1. HfTi₃S₈ (I4̄2m): GGA-PBE volume 19.2 Å³/atom
2. YNi₂P₂ (I4/mmm): vdW-DF volume 14.9 Å³/atom
3. WGeSi (I4mm): PET-OMat-S (machine-learned potential) volume 14.5 Å³/atom
4. Co₃PdCu₂ (P3m1): GGA-PBE volume 12.2 Å³/atom
5. wurtzite boron monophosphide: MACE-MPA-0 (machine-learned potential) volume 11.8 Å³/atom [lab value: BP (F-43m): volume 11.68 Å³/atom (diffraction)]
6. hafnium titanate (P2₁/m): PBEsol+U+D3(BJ)-ATM volume 10.5 Å³/atom
7. Al₃P₂As (P3m1): LDA volume 20.8 Å³/atom
8. PbCaTi₂O₆ (P4/mmm), P = 4.5 GPa: GGA-PBE volume 11.8 Å³/atom